Calculated properties

| Crystal | Space group | Case | Functional | Total magnetic moment per atom [μB/atom] | experiment |
|---|---|---|---|---|---|
| Ba2La2CoTe2O12 | R-3, no. 148 | - | LDA+U | 0.16 | saturation moment per atom = 0.1105 μB (powder, in a saturating field, 1.3 K, pulsed-field magnetisation) |
| LiFeCl4 | I-4 | - | HSE06 | 0.83 | - |
| Co3Pd intermetallic | Pm-3m, no. 221 | (111) surface, 6.2 Å thick | r2SCAN | 1.55 | - |
| molybdenum vanadium oxide (Mo2VO6) | P42/mnm, no. 136 | (001) surface, 4.2 Å thick | PBEsol | 0.06 | - |